Computed values

tetragonal Mg3SSe2 (I-4m2) by r²SCAN → volume 24.9 Å³/atom
CuNi (P4/mmm), 3 + 3 superlattice by PET-OMat-S (machine-learned potential) → volume 11.2 Å³/atom
TiPdPtNiSi4 (Pm), 2 + 2 superlattice by MACE-MPA-0 (machine-learned potential) → volume 14.5 Å³/atom
trigonal PbSSeSn (P3m1), 3/3 SL by PBEsol → volume 26.8 Å³/atom
Ir by PBE → volume 14.5 Å³/atom [experiment: volume = 14.15 Å³/atom (diffraction)]
orthorhombic Au2Pd3 (Immm) by EAM (force field) → volume 15.6 Å³/atom
hexagonal MnO3Sr (P6_3/mmc) by PBE → volume 12.8 Å³/atom
trigonal CuGeO2 (P3m1) by PBE → volume 13.5 Å³/atom
HfSi2C3 (P63mc) by PBEsol → volume 12.0 Å³/atom
tetragonal Au2CsNa (P4/mmm) by PBEsol → volume 26.9 Å³/atom
antifluorite Rb2Se (Fm-3m) by PET-OMat-S (machine-learned potential) → volume 44.7 Å³/atom [experiment: volume = 42.97 Å³/atom (diffraction)]
orthorhombic AuSb2Sn2 (Pban), 2/2 SL by PET-OMAD-S (machine-learned potential) → volume 25.3 Å³/atom